Computed values

crystal	space group	case	experiment	theory	remark	result
TiWO5 (titanium tungsten oxide)	Pmn21	(100)-oriented surface, 5.7 Å thick film	-	revPBE	-	electron affinity 4.88 eV
ordered Sb2S1.5Te1.5	-	Cl at the S position (Cl_{S}) (5-fold site) in a sheet, 1 in every 6 substituted	-	DFT-PBEsol	doubtful: it includes the strain energy of another functional's geometry	energy of substitution -0.02 eV
HfZr	R-3m	(10-10) surface, 6.4 Å film	-	DFT-PBE	-	electronic density of states near the Fermi level (within about 0.2 eV) 1.349 states/eV per atom
pyrite-type tin(IV) oxide	-	-	SnO2 (P42/mnm): volume = 11.92 Å³/atom (diffraction)	PET-OMAD-S (machine-learned potential)	-	volume per atom 11.1 Å^3/atom